First-principles data

According to GGA-PBEsol, α-quartz SiO₂ (biaxially strained by +1% in the (0001) plane) has a mean atomic volume of 13 Å³/atom. In the lab, unstrained SiO2 (P3221) shows a volume of 12.55 Å³/atom (diffraction).
At the PET-OMat-S (machine-learned potential) level, CoNiSb₆ (C2/m, monoclinic) (biaxially strained by +1% in the (001) plane) shows a mean atomic volume of 24 Å³/atom.
At the GGA-PBEsol level, HgCdSeTe (I4̄m2, tetragonal) shows a mean atomic volume of 31 Å³/atom.
According to DFT-LDA, WTiO4 (Cmmm) (+3.6% uniaxial strain along [100]) has a mean atomic volume of 11 Å³/atom.